| compound | symmetry | case | observed | functional | remark | result |
|---|---|---|---|---|---|---|
| ZnPbO2 | P4mm | -3% uniaxial strain along [100] | - | rev-vdW-DF2 | doubtful | mean electron effective mass 0.61 m_e |
| AgCu3Pt | Cm | [010]–[001] shear strain: +2.25% | - | PET-OMat-S (machine-learned potential) | - | energy relative to the unstrained cell 1.179 meV/atom; shear stress 1.205 GPa |
| AlIn3N4 | Pm | under uniaxial strain of +1% in the [100] direction | - | PBEsol | - | mean electron effective mass 0.06 m_e |
| fcc indium | - | - | - | SCAN | - | density of states within about 0.2 eV of the Fermi level 0.424 states/eV per atom; mean Fermi velocity 15.33 10⁵ m/s |
| L12 MnPd3 | Pm-3m | - | - | vdW-DF-cx | - | computed band gap 0.00 eV |
| F2TaTe | P4/mmm | - | - | SevenNet-l3i5 (machine-learned potential) | - | shear modulus (Hill average) 37.13 GPa; Young's modulus (Hill average) 97.52 GPa; elastic constant C11 243.0 GPa; elastic constant C12 11.38 GPa; elastic constant C13 9.90 GPa; elastic constant C33 235.6 GPa |
| In2SSe | Cm | Cm ordering, 39% unlike pairs | - | HSE06@PBE | - | computed band gap 1.13 eV |
| BaAg2Se2 | I4/mmm | - | - | LDA | - | elastic constant C33 104.9 GPa; elastic constant C44 21.09 GPa; Poisson's ratio (Hill average) 0.329; longitudinal speed of sound in a polycrystal 3.708 km/s; transverse speed of sound in a polycrystal 1.874 km/s; elastic Debye temperature 218.8 K |
| Ba3GeSe4 | Pm-3m | on the lattice of Ba3GeS4 | - | PBEsol | without LO-TO splitting | highest zone-center phonon frequency 181 cm-1 |
| HfSe10Ti4 | P-3m1 | under biaxial strain of +0.75% in the (0001) plane | - | PBE+D3(BJ) | - | volume 21.5 Å³/atom |
| SnTe4V | - | atomically thin sheet | - | PBEsol | - | work function 4.95 eV |
| zinc-blende beryllium selenide | - | - | - | PET-OMAD-S (machine-learned potential) | - | longitudinal speed of sound in a polycrystal 5.772 km/s; transverse speed of sound in a polycrystal 3.442 km/s; elastic Debye temperature 442.1 K |
| potassium chromite (KCrO2) | C2/m | under biaxial strain of +2% in the (100) plane, other dimensions fixed | - | PBEsol | - | net magnetic moment 0.00 μB/atom |
| GeSSnTe | P4/mmm | at 2 GPa | - | AM05 | - | computed band gap 0.00 eV |
| VAg3 | Pm-3m | +1% uniaxial strain along [111] | - | PBE | - | lattice constant a 4.140 Å; density 8.763 g/cm³; mean distance to the nearest neighbour 2.915 Å; shortest distance from Ag to its first shell of neighbours 2.915 Å; longest distance from Ag to its first shell of neighbours 2.940 Å; mean transverse strain -0.281 % |
| 6H-zinc selenide | P63mc | under uniaxial strain of -1.5% in the [1-100] direction | - | PET-MAD-S 1.6 (machine-learned potential) | - | energy relative to the unstrained cell 1.391 meV/atom; uniaxial stress, positive in tension -1.257 GPa |
| fcc silver | - | - | Poisson's ratio = 0.36 (polycrystal, 298 K), longitudinal speed of sound = 3.6 km/s (approximate), transverse speed of sound = 1610 m/s (298 K), Debye temperature = 225 K (fcc) | LDA | - | Poisson's ratio (Hill average) 0.374; longitudinal speed of sound in a polycrystal 4.135 km/s; transverse speed of sound in a polycrystal 1.856 km/s; elastic Debye temperature 247.2 K |
| W2MoReS8 | Pm | - | - | rev-vdW-DF2 | - | volume 18.4 Å³/atom |
| aluminum antimonide (AlSb) | Cmcm | under uniaxial strain of +3% in the [010] direction | unstrained AlSb (F-43m): volume = 28.86 Å³/atom (diffraction) | PBE | - | volume 25.2 Å³/atom |
| CGePbSn | P3m1 | - | - | LDA | - | density of states within about 0.2 eV of the Fermi level 0.551 states/eV per atom; mean Fermi velocity 6.082 10⁵ m/s |
| MoSe4W | - | atomically thin sheet | - | PBE | doubtful: it includes the strain energy of another functional's geometry | formation energy -0.51 eV/atom |
| AgBr6K2W | Fm-3m | - | - | PBEsol | - | formation energy -0.85 eV/atom |
| Bi2Cl2OS | P-4m2 | - | - | SevenNet-l3i5 (machine-learned potential) | - | lowest optical phonon at the zone centre (negative if imaginary) -88.57 cm⁻¹ |
| Al3As2In3N4 | P3m1 | under biaxial strain of +1.5% in the (0001) plane, other dimensions fixed | - | r2SCAN | - | mean distance to the nearest neighbour 2.127 Å; shortest distance from As to its first shell of neighbours 2.355 Å; longest distance from As to its first shell of neighbours 2.668 Å |
| Ca2ClP | P3m1 | - | - | LDA | doubtful | hole mass (harmonic mean over directions) 1.144 m_e |
| Al4NP2As | R3m | - | - | MACE-MPA-0 (machine-learned potential) | - | formation energy -0.56 eV/atom |
| CaCrF4 | I4/mcm | FM state | - | PBEsol | - | formation energy -3.08 eV/atom |
| Cd2GeV | P4/mmm | - | - | LDA | - | density of states within about 0.2 eV of the Fermi level 1.070 states/eV per atom; mean Fermi velocity 2.887 10⁵ m/s; spin polarisation near the Fermi level 45.24 %; largest spin moment on one atom 1.268 μB |
| Al3InN4 | Cm | under uniaxial strain of -1% in the [001] direction | - | PBE+D3(BJ) | doubtful | hole mass (harmonic mean over directions) 0.892 m_e |
| ferric chloride (FeCl3) | Pm-3m | at 4 GPa | - | PBE | - | computed band gap 0.65 eV |
| Cs2Pb2Cl3IBr2 | Pmm2 | +2% biaxial strain in the (001) plane, other dimensions held | - | PBE | - | hole mass (harmonic mean over directions) 0.183 m_e |
| Zr3TiO8 | Amm2 | - | - | r2SCAN | - | computed band gap 3.15 eV |